orthorhombic Ba2SiO4 (Pnma) by vdW-DF-cx → volume per atom 15.7 Å^3/atom; vs measured: volume = 15.84 Å³/atom (diffraction)
InSb₂Se₄Br (C2/m, #12) by DFT (r2SCAN) → volume per atom 28.8 Å^3/atom; vs measured: volume = 27.35 Å³/atom (293 K, diffraction)
C14 Laves phase Cr₂Ti by MS2 → μ_spin(Ti) 0.00 Bohr magnetons, μ_spin(Cr) 0.00 Bohr magnetons
CoCO₃ (R-3c, #167) by BLYP → effective isotropic shear modulus μ 46.0 GPa, isotropic modulus of elasticity E 121 GPa, isotropic Poisson's ratio 0.312, elastic constant C11 204 GPa, elastic constant C12 100 GPa, elastic constant C13 63.0 GPa
Co2SiO4 (Pnma) by r2SCAN+D3 (remark: D3 may have made this false) → a 10.192 Å, lattice constant b 5.971 Å, c-axis length 4.784 Å; vs measured: a = 10.304, b = 6.004, c = 4.782 Å (diffraction, on the paper's own axes)
MoPt2-type Pt₂V (Immm, #71) by r2SCANh → volume per atom 14.6 Å^3/atom; vs measured: volume = 14.39 Å³/atom (diffraction)
antiferroelectric orthorhombic HfPbO₃ by BLYP → bulk modulus 104 GPa; vs measured: bulk modulus = 142 GPa (orthorhombic perovskite)
GaYBa₂Te₅ (Cmc2₁, #36) by r2SCAN0 → a 4.472 Å, lattice constant b 20.387 Å, c-axis length 14.254 Å; vs measured: a = 4.441, b = 20.035, c = 14.053 Å (153 K, diffraction, on the paper's own axes)
Ruddlesden-Popper ZrBa₂S₄ by HSEsol → computed Eg (direct) 1.41 eV
In₃Pd₂ (P-3m1, #164) by r2SCAN+rVV10 → ΔHf -0.56 eV/atom; vs measured: formation enthalpy = -276.1 kJ/mol (powder, 320 K, tin solution calorimetry)
antifluorite Mg₂Ge by revTPSS → a 6.368 Å; vs measured: a = 6.38 Å (300 K)
rhombohedral Bi₂Se₃ (R-3m, #166) by DFT (r2SCAN) → elastic constant C33 19.1 GPa, elastic constant C44 8.8 GPa
monazite-type EuPO₄ by B3LYP → ΔHf -2.92 eV/atom; vs measured: formation enthalpy = -1870 kJ/mol (powder, 298 K, oxide melt solution calorimetry)
xenotime YPO4 (I41/amd) by DFT-PBEsol → volume per atom 11.9 Å^3/atom; vs measured: volume = 11.87 Å³/atom (diffraction)
3R-ZrCl2 (R3m) by optB88-vdW → a 3.402 Å, c-axis length 19.413 Å; vs measured: a = 3.38 Å (3-layer polytype)
body-centered cubic Li by r2SCAN+D4 → elastic constant C33 14.3 GPa, elastic constant C44 11.1 GPa, elastic constant C66 11.1 GPa; vs measured: C44 = 8.8 GPa (A2, single crystal, 298 K, adiabatic)